Calculated properties

Crystal; Symmetry; Functional; Result; experiment
Sr4LaFe4CrO15; Cm; r²SCAN+U; "electron mass parallel to the b-axis 0.58 m₀; conduction-band effective mass along the bc-plane normal 6.0 m₀; electron mass parallel to the c-axis 29 m₀"; -
Ti4AlSb; C2/m; DFT (r2SCAN); "mean Ti Bader volume 14.3 Å3; mean Al Bader volume 19.4 Å3; mean Sb Bader volume 27.3 Å3"; -
Ba5ScS6; C2/m; r²SCAN+rVV10; "Sc–S nearest-neighbor distance 2.74 angstrom; Ba–S nearest-neighbor distance 3.08 angstrom"; -
SrGe2As2; R-3m; r²SCAN+rVV10; "electric field gradient Vzz at Sr -0.96 ×10²¹ V/m²; ηQ(Sr) 0.00; abs(CQ) for Sr 7.05 MHz; maximum strontium nuclear quadrupole resonance (NQR) frequency 1.18 MHz; electric field gradient Vzz at Ge -3.32 ×10²¹ V/m²; ηQ(Ge) 0.00"; -
Yb2Cu3(TeO3)4Cl4; P-1; r²SCAN+U+rVV10; largest spin magnetic moment in an atom-centered sphere 0.93 Bohr magnetons; -
CuCoTiS4; Imma; DFT (r2SCAN); "real dielectric function ε1(633 nm) 11; ε2 at 633 nm 14"; -
HfTiFe2Ir2Ga2; P-4m2; DFT (r2SCAN); "K/G 1.86; longitudinal elastic wave velocity (vl) 5.47 km s⁻¹; transverse sound velocity 3.06 km s⁻¹; average sound velocity 3.41 km s⁻¹; Debye characteristic temperature 422 K; κL,min 1.1 W/mK"; -
BiGaGeO5; C2/c; r²SCAN shifted to the HSE06 gap+SOC; "RI at 589 nm (vibration direction 16° from a) 2.18; refractive index at 39° from [001] at a wavelength of 589 nm 2.23; refractive index for 589 nm light polarised parallel to the b-axis 2.23"; -
Ca2CoF7; Pnma; r²SCAN+U shifted to the HSE06 gap; "n(0) 1.51; high-frequency dielectric constant 2.27; refractive index n (λ = 589 nm) 1.52; long-wavelength refractive-index anisotropy 0.046; 589 nm birefringence 0.052; Abbe coefficient 42"; -
Rb3PrTm2Te6; C2/m; r²SCAN+rVV10; "electron mass parallel to the b-axis 0.43 m₀; a-axis electron effective mass 0.43 m₀; conduction-band effective mass normal to the (001) plane 0.73 m₀"; -
Al; I4/mmm; DFT (r2SCAN); volume per atom 16 Å^3/atom; Al (Fm-3m): volume = 16.41 Å³/atom (diffraction)
Cr5O9; P-1; r²SCAN+U; E_f -2.2 eV/atom; -